Cs2Mo2O7 (P21/c): calculated and measured properties

Volume
- calculated, r²SCAN+rVV10: 16.71 Å³/atom
- measured: 19.39 Å³/atom (293 K, diffraction)

Formation energy
- calculated, r²SCAN+rVV10: -2.27 eV/atom
- measured: -2302 kJ/mol, or -2.169 eV/atom (formation enthalpy, alpha, monoclinic, powder, 298.15 K, solution calorimetry)